rock-salt GaN [Fm-3m] by MACE-MPA-0 (machine-learned potential) (remark: without LO-TO splitting) → maximum zone-center phonon frequency (no LO-TO splitting) 137 1/cm [experimental value: GaN (F-43m): highest zone-centre phonon 552 cm⁻¹]
CdHgSSe [R3m] by PET-MAD-S 1.6 (machine-learned potential) (remark: without LO-TO splitting) → maximum zone-center phonon frequency (no LO-TO splitting) 254 1/cm
PbSi2N4 [Imma] by GFN1-xTB (tight binding) (remark: without LO-TO splitting) → maximum zone-center phonon frequency (no LO-TO splitting) 721 1/cm
RbO4Cl [F-43m] by PBE (remark: without LO-TO splitting) → maximum zone-center phonon frequency (no LO-TO splitting) 1015 1/cm
CsBa2PI2 [P-6m2], +3.38% shear, axes [0001] and [11-20] by PBE+D3 (remark: without LO-TO splitting) → maximum zone-center phonon frequency (no LO-TO splitting) 218 1/cm
titanium nitride by r2SCAN (remark: without LO-TO splitting) → maximum zone-center phonon frequency (no LO-TO splitting) 520 1/cm
CoBi [P63/mmc] by PET-OMat-S (machine-learned potential) (remark: without LO-TO splitting) → maximum zone-center phonon frequency (no LO-TO splitting) 197 1/cm
Ti3InN4 [Pm-3m] by r2SCAN (remark: without LO-TO splitting) → maximum zone-center phonon frequency (no LO-TO splitting) 638 1/cm
In2AlN2As [P3m1] by PBE+D3 (remark: without LO-TO splitting) → maximum zone-center phonon frequency (no LO-TO splitting) 740 1/cm
Zr2Si3Ge5 [R3m] by PET-MAD-S 1.6 (machine-learned potential) (remark: without LO-TO splitting) → maximum zone-center phonon frequency (no LO-TO splitting) 392 1/cm
KNbO3 [Pm-3m], -2.25% biaxial strain in the (110) plane, other dimensions held by PBE (remark: without LO-TO splitting) → maximum zone-center phonon frequency (no LO-TO splitting) 534 1/cm [experimental value: unstrained KNbO3 (cubic, Pm-3m): highest zone-centre phonon 815 cm⁻¹ (1180 K, LO3 mode, IR reflectance)]
InGa3N4 [P-4m2] by SevenNet-l3i5 (machine-learned potential) (remark: without LO-TO splitting) → maximum zone-center phonon frequency (no LO-TO splitting) 639 1/cm
WZ indium arsenide, biaxially strained by -1% in the (0001) plane by SevenNet-0 (machine-learned potential) (remark: without LO-TO splitting) → maximum zone-center phonon frequency (no LO-TO splitting) 192 1/cm [experimental value: InAs (P63mc): highest zone-centre phonon 217.2 cm⁻¹ (nanostructure, 78 K, Raman scattering)]
hcp copper by SevenNet-0 (machine-learned potential) (remark: without LO-TO splitting) → maximum zone-center phonon frequency (no LO-TO splitting) 237 1/cm
orthorhombic zinc monoantimonide [Pbca], uniaxial strain ∥ [100]: +2% by MACE-MPA-0+D3(BJ) (machine-learned potential) (remark: without LO-TO splitting) → maximum zone-center phonon frequency (no LO-TO splitting) 202 1/cm [experimental value: unstrained ZnSb (orthorhombic, Pbca): highest zone-centre phonon 195 cm⁻¹ (single crystal, infrared reflectivity)]
GdBiV2O8 [I-4m2] by MACE-MPA-0 (machine-learned potential) (remark: without LO-TO splitting) → maximum zone-center phonon frequency (no LO-TO splitting) 858 1/cm
Mg2SSe [R-3m] by PBEsol+D3(BJ) (remark: without LO-TO splitting) → maximum zone-center phonon frequency (no LO-TO splitting) 364 1/cm
B4P2AsSb [R3m] by PET-OMat-S (machine-learned potential) (remark: without LO-TO splitting) → maximum zone-center phonon frequency (no LO-TO splitting) 771 1/cm
Pb2Ge [Fm-3m] by PET-MAD-S 1.6 (machine-learned potential) (remark: without LO-TO splitting) → maximum zone-center phonon frequency (no LO-TO splitting) 91 1/cm
P2MnFeO6 [R3m] by PET-OMat-S (machine-learned potential) (remark: without LO-TO splitting) → maximum zone-center phonon frequency (no LO-TO splitting) 976 1/cm
YGaN2 [P3m1], biaxially strained by -2.4% in the (0001) plane by PBEsol (remark: without LO-TO splitting) → maximum zone-center phonon frequency (no LO-TO splitting) 651 1/cm
Y6InAlN8 [C2/m], uniaxial strain ∥ [100]: +0.75% by PBEsol (remark: without LO-TO splitting) → maximum zone-center phonon frequency (no LO-TO splitting) 599 1/cm
bismuth sulfide [R-3m] by LDA (remark: without LO-TO splitting) → maximum zone-center phonon frequency (no LO-TO splitting) 272 1/cm
Al2AsSb [P3m1], lattice parameters set to Ga2AsSb values by PBE+D3 (remark: without LO-TO splitting) → maximum zone-center phonon frequency (no LO-TO splitting) 352 1/cm